Simulation summary

Within r²SCAN, CsKBa2F6 (P21/m) is found to have a net magnetic moment μ of 0.00 μ_B/atom. KLiSiF6 (Cmc21) was studied in r²SCAN, where its net magnetic moment μ equals 0.00 μ_B/atom. BaCuAs (P6$_3$/mmc) was studied in GGA-PBEsol, where its volume per atom equals 24.1 Å^3/atom. Within r²SCAN, NiWN$_2$ (P6$_3$/mmc) is found to have a rigidity modulus of 160.4 GPa and a Young's modulus (Y) of 408 GPa. RbHg$_2$ (Fd$\bar{3}$m) was studied in r²SCAN, where its net magnetic moment μ equals 0.00 μ_B/atom. Within GGA-PBE, ordered Ta$_{0.5}$Nb$_{0.5}$B (Pmmn) is found to have a D$_{calc}$ of 10.75 g/cm3, a signed distance to the hull of all other phases (positive above) of -2 meV per atom, a cohesive energy of the solid of 7.72 eV/atom and a DOS at the Fermi level of 0.23 per eV per atom. Within PBEsol+DMFT at 600 K with a fixed double counting, paramagnetic, antiperovskite Mn$_3$HgN (double counting: fixed, kelvin: 600) is found to have a DMFT-calculated electronic gap of the paramagnet of 0.0 eV, a largest screened local moment along one axis from paramagnetic DMFT of 3.4 μ_B and a largest DMFT instantaneous on-site magnetic moment (z component) of 3.62 μ_B. Within r²SCAN, Hf$_3$Ge$_2$ (P4/mbm) is found to have a rigidity modulus of 93 GPa and a Young's modulus (Y) of 229 GPa. Within r²SCAN, fluorite NpO$_2$ is found to have a maximum local magnetic moment of 2.69 μ_B, a saturation magnetic polarisation J$_s$ of 0.87 T and a lowest energy among non-FM spin configurations, referenced to FM of 11.6 meV per magnetic atom. Within r²SCAN, BaPtSbF (P4/nmm) is found to have a D$_{calc}$ of 8.35 g/cm3, a cohesive energy of the solid of 4.85 eV/atom and a DOS at the Fermi level of 0.352 per eV per atom. TlSmTe2 (R-3m) was studied in the Hubbard-I limit (on PBEsol, with multiplets scaled to measurement), where its valency of the f-element ion within the Hubbard-I approximation equals 3 and its Hubbard-I charge-transfer energy Δ$_{CT}$ (filled bands → f shell) equals 1.4 eV. LiIrH$_8$ (I$\bar{4}$) was studied in r²SCAN, where its volume per atom equals 8.9 Å^3/atom. NaSe (P63/mmc) was studied in r²SCAN+rVV10, where its D$_{calc}$ equals 3.43 g/cm3, its signed distance to the hull of all other phases (positive above) equals -23 meV per atom and its cohesive energy of the solid equals 2.90 eV/atom. When NaSe (P63/mmc) is measured, the density is 3.35 g/cm³ (Li2O2 type). Within r²SCAN+U+rVV10, Tl$_2$CoI$_4$ (P2$_1$) is found to have an E$_f$ of -0.54 eV/atom. La$_2$RuI$_2$ (P$\bar{3}$m1) was studied in GGA-PBE, where its E$_f$ equals -0.89 eV/atom. KHSO$_4$ (P2$_1$2$_1$2$_1$) was studied in G₀W₀@r²SCAN, where its minimum direct G0W0 band gap (r2SCAN starting point) equals 9.48 eV and its energy of the minimum direct gap above E$_g$ in r²SCAN-based G₀W₀ equals 0.02 eV.